DFT results

monoclinic zirconium dioxide [C2/m] by OFR2 -> average volume per atom 14.8 Å³/atom [experiment: ZrO2 (P21/c): volume 11.73 Å³/atom (298 K, diffraction)]
rhombohedral Li1 N1 O1 Pb1 [R3m] by SevenNet-l3i5 (machine-learned potential) -> elastic stiffness coefficient c44 17.68 GPa, Poisson's ratio (Voigt–Reuss–Hill average) 0.326, polycrystalline longitudinal elastic wave velocity vl 3.774 km/s, vt (polycrystal) 1.919 km/s, ΘD (elastic) 258.0 K
TiCuZnAl [Pmmm] by DFT-LDA -> lowest optical phonon frequency at Γ (imaginary shown as negative) 152.2 cm⁻¹
cubic Al2 Li1 [Fm-3m] by HSE -> lowest optical phonon frequency at Γ (imaginary shown as negative) 199.7 cm⁻¹
tetragonal Ga1 Sr1 Zn3 [I4mm] by DFT-LDA -> calculated energy band gap 0.00 eV
trigonal S2 Sn1 Te2 Ti1 [P3m1], cell parameters taken from ZrSnS2Te2 by PBEsol+DMFT -> largest long-lived d-shell local moment in the paramagnetic state 0.050 Bohr magnetons, maximum instantaneous local moment of a d shell 1.470 Bohr magnetons, quasiparticle mass renormalization 1.029
NaCsTe [F-43m] by SevenNet-0 (machine-learned potential) (remark: without LO-TO splitting) -> highest Γ-point phonon frequency 78 cm⁻¹
BeTe [P-3m1] by evGW0@PBEsol -> calculated energy band gap 2.89 eV [experiment: BeTe (F-43m): band gap 2.8 eV]
tetragonal strontium orthosilicate [I4/mmm] by RS-DDH -> calculated energy band gap 6.65 eV
hexagonal Al1 Ba1 In1 O4 [P63] by DFT-LDA -> CBM effective mass 0.40 m_0
trigonal N4 Ti3 W1 [P3m1] by PET-OMat-S (machine-learned potential) -> Hill-averaged shear modulus GH 43.14 GPa, isotropic Young's modulus in the Voigt–Reuss–Hill (VRH) scheme 121.3 GPa, elastic stiffness coefficient c11 273.6 GPa, elastic stiffness coefficient c12 173.8 GPa, elastic stiffness coefficient c13 187.0 GPa, elastic stiffness coefficient c33 298.0 GPa
rhombohedral ordered Hf0.75Ti0.25S2 [R-3m] by GGA-PBEsol -> Hill-averaged shear modulus GH 31.32 GPa, isotropic Young's modulus in the Voigt–Reuss–Hill (VRH) scheme 76.92 GPa, highest Gamma-point phonon wavenumber of the calculated cell 336.3 cm⁻¹, Poisson's ratio (Voigt–Reuss–Hill average) 0.228, polycrystalline longitudinal elastic wave velocity vl 4.026 km/s, vt (polycrystal) 2.390 km/s
monoclinic Cd1 Ga1 In1 Se2 Te2 [C2] by DFT-LDA -> calculated energy band gap 0.81 eV
tetragonal Au2 Sr1 Zr1 [P4/mmm] by GGA-PBEsol -> density of states N(E) averaged over approximately EF ± 0.2 eV 0.927 states/eV per atom, average Fermi velocity 3.389 10⁵ m/s, Hill-averaged shear modulus GH 27.72 GPa, isotropic Young's modulus in the Voigt–Reuss–Hill (VRH) scheme 74.56 GPa, elastic stiffness coefficient c11 101.0 GPa, elastic stiffness coefficient c12 73.93 GPa
monoclinic Ag4 Cd1 Cu1 [C2/m] by HISS -> lowest optical phonon frequency at Γ (imaginary shown as negative) 62.90 cm⁻¹
SrCaNCl [R3m] by PET-MAD-S 1.6 (machine-learned potential) -> ΘD (elastic) 395.5 K
trigonal Mo4 Nb3 Ti2 [P-3m1] by r²SCAN -> average volume per atom 16.4 Å³/atom
tetragonal ordered Mg0.5Zn0.5O [P4/mmm], superlattice period 1 + 1 by r²SCAN -> average κL at room temperature 20.38 W/m-K, lattice thermal conductivity perpendicular to the c axis at room temperature 20.79 W/m-K, isotropic average of the lattice thermal conductivity tensor at room temperature in the absence of isotopic disorder 20.95 W/m-K
Ni3In [P63/mmc], -2.4% uniaxial strain along [1-100] by AM05+SOC -> net magnetic moment μ 0.13 μB/atom
tetragonal Ag1 Ir1 Ti2 [P4/mmm], cell parameters taken from Sc2IrAg by r²SCAN -> calculated energy band gap 0.00 eV
Sr2CaPbS4 [P2/m] by DFT-LDA -> hole conductivity effective mass (directional harmonic mean) 0.526 m_0
cubic Cu7 Pd1 [Fm-3m] by PET-OMat-S (machine-learned potential) -> average volume per atom 12.3 Å³/atom
tetragonal C1 Co1 Pt1 Y2 [P4/mmm] by GGA-PBEsol -> basal-plane ρλ 18.07 10⁻¹⁶ Ω m², ρ × λ parallel to the c axis 7.004 10⁻¹⁶ Ω m², Poisson's ratio (Voigt–Reuss–Hill average) 0.301, polycrystalline longitudinal elastic wave velocity vl 5.051 km/s, vt (polycrystal) 2.697 km/s, ΘD (elastic) 348.3 K
tetragonal ordered Mg0.5Cd0.5S [P-4m2], -3.6% biaxial strain parallel to (001) by PBEsol+D3(BJ) -> strain energy 9.358 meV per atom, average of the two in-plane principal stresses (tension taken as positive) -1.844 GPa
MgCdZnO3 [P3m1], -1.5% uniaxial strain along [1-100] by HSE -> calculated energy band gap 1.98 eV
Mg4SnSe2Te3 [R3m], +2% biaxial strain in the (0001) plane by HSE -> calculated direct band gap 1.397 eV
tetragonal Sb1 Sn1 Ti2 Zr2 [I4mm] by r²SCAN (remark: without LO-TO splitting) -> highest Γ-point phonon frequency 297 cm⁻¹
BaCu2TiS3Se [P1] by r²SCAN -> calculated energy band gap 1.07 eV
rhombohedral C4 Ti4 V3 W1 [R3m] by r2SCAN+SOC -> density of states N(E) averaged over approximately EF ± 0.4 eV 0.767 states/eV per atom
InGa3Se4Te2 [Cm] by GGA-PBEsol -> lowest optical phonon frequency at Γ (imaginary shown as negative) 34.53 cm⁻¹
trigonal Bi1 Ga1 In1 P1 [P3m1] by WC -> average volume per atom 28.3 Å³/atom
monoclinic Ag1 In1 O8 Te2 [C2/m], cell parameters taken from AgInSe2O8 by HSE03 -> calculated direct band gap 1.591 eV